DFT results

## half-Heusler titanium nickel stannide, (001)-plane biaxial strain: +1.5%
rev-vdW-DF2 results
energy relative to the unstrained structure: 5.793 meV/atom
avg. in-plane stress (+ = tension): 3.435 GPa

## ScInAlN₃ [#107], uniaxial strain ∥ [110]: +1%
PET-OMAD-S (machine-learned potential) results
volume: 10.9 Å³/atom

## hcp metallic lithium [#194]
PBEsol results
remark: doubtful
⟨d_NN⟩: 3.064 Å
lattice constant c: 5.000 Å
mean distance between the lithium site and the 12 closest atoms: 3.066 Å
experiment: a = 3.111, c = 5.093 Å (78 K, diffraction)

## Pb₂ScNbO₆ (PSN) [#25]
PBEsol results
formation energy: -2.38 eV/atom

## AgBiOTe [#129], [100]–[001] shear strain: +3.38%
PBEsol results
energy relative to the unstrained structure: 2.603 meV/atom
shear component of the stress tensor: 1.205 GPa

## WSTe [#160], R3m-type order, 40% pairs of dissimilar atoms
HSE06+D3(BJ) results
theoretical band-gap energy: 0.93 eV

## TaTe2 [P63/mmc]
PBE+D3(BJ) results
calculated density: 9.366 g/cm^3
⟨d_NN⟩: 2.789 Å
a-axis length: 3.625 Å
lattice constant c: 13.59 Å
mean distance between the tellurium site and the 3 closest atoms: 2.789 Å
experiment: TaTe2 (phase not stated): density 9.4 g/cm³ (monoclinic)

## Sn3Ge6Si [R3m], -0.5% biaxial strain in the (0001) plane
PBEsol results
a-axis length: 4.167 Å
lattice constant c: 51.38 Å
calculated density: 5.286 g/cm^3
⟨d_NN⟩: 2.510 Å
distance from silicon to the closest atom in its first coordination shell: 2.402 Å
first-shell Si bond distance (max.): 2.569 Å

## LaScAl2O6 [P4/mmm]
MACE-MPA-0 (machine-learned potential) results
lowest zone-centre optic mode frequency (negative when imaginary): -257.7 cm^-1

## ordered W₀.₅Mo₀.₅SeTe [#187], (0001)-plane biaxial strain: -1.5%
HSE06 results
theoretical direct band gap: 1.099 eV

## chromium orthovanadate-III
AM05 results
remark: not the ground state; doubtful: it includes the strain energy of another functional's geometry
formation energy: -2.11 eV/atom

## FeMo₂ [#164], P3̄m1-type order, 67% pairs of dissimilar atoms
PBEsol results
magnetization M: 0.65 μB/atom

## YNbO₄ (yttrium orthoniobate) [#115]
HSEsol results
theoretical band-gap energy: 3.05 eV
experiment: YNbO4 (C2/c): optical gap 4.3 eV (luminescence excitation spectrum)

## TaWAs₄ [#65]
RPBE results
theoretical band-gap energy: 0.00 eV

## In5P3As2 [R3m]
PET-OMat-S (machine-learned potential) results
formation energy: -0.22 eV/atom

## Yb₃YNi₄Sb₄ [#215], external pressure of 12 GPa
r2SCAN results
density of states within about 0.4 eV of the Fermi energy: 1.583 states/eV per atom
DOS spin polarization near E_F: -61.76 %
maximum atom-resolved spin moment: 0.478 Bohr magnetons

## MnS₂ (manganese disulphide) [#205], ferromagnetic order
r2SCAN results
magnetization M: 0.33 μB/atom

## Y2TaNbO8 [P2], +1.5% uniaxial strain along [010]
PBE results
hole effective mass (harmonic mean over directions): 1.984 mₑ
energy relative to the unstrained structure: 0.876 meV/atom
σ (uniaxial, tension positive): 1.675 GPa

## C40 WAl₂
r2SCAN results
density of states within about 0.2 eV of the Fermi energy: 0.697 states/eV per atom

## CuAlCr₄S₈ [#216]
LDA results
maximum atom-resolved spin moment: 2.679 Bohr magnetons
experiment: ordered moment 2.2 μB (for Cr, 2 K, powder neutron diffraction)

## W [Im-3m]
vdW-DF-cx results
volume: 15.9 Å³/atom
experiment: volume 15.85 Å³/atom (diffraction)

## Pb₂TiMnO₆ [#225]
LDA results
remark: not the ground state
maximum atom-resolved spin moment: 2.394 Bohr magnetons

## ordered PbHf₀.₅Ti₀.₅O₃ [#123]
PBE results
a-axis length: 4.090 Å
lattice constant c: 8.083 Å
calculated density: 9.049 g/cm^3
⟨d_NN⟩: 2.160 Å

## TiInO₃ [#161]
LDA results
density of states within about 0.2 eV of the Fermi energy: 0.558 states/eV per atom

## CdCo₃O₄ [#156]
PET-OMat-S (machine-learned potential) results
volume: 13.4 Å³/atom

## NbW₂MoS₈ [#25]
PBEsol results
remark: doubtful: it includes the strain energy of another functional's geometry
formation energy: -0.99 eV/atom

## Sn₂CO₂, freestanding sheet, in-plane ε_xx = ε_yy = +3%
r2SCAN results
CBM depth below vacuum: 5.92 eV

## hexagonal caesium cadmium bromide, uniaxial strain ∥ [112̄0]: +1%
PBE results
mean transverse strain ε_trans: -0.228 %

## ordered Ta₀.₅Nb₀.₅N [#44]
PBEsol results
theoretical band-gap energy: 0.40 eV

## Ga₃P₂As [#44], in the In₃P₂As lattice
GFN1-xTB (tight binding) results
incompressibility: 28 GPa

## TiCoCuAl [P4mm], +0.8% biaxial strain in the (001) plane
PBEsol results
volume: 12.8 Å³/atom

## MgSiAs2O8 [Amm2], +1% uniaxial strain along [010]
HSE06@PBE results
theoretical direct band gap: 4.216 eV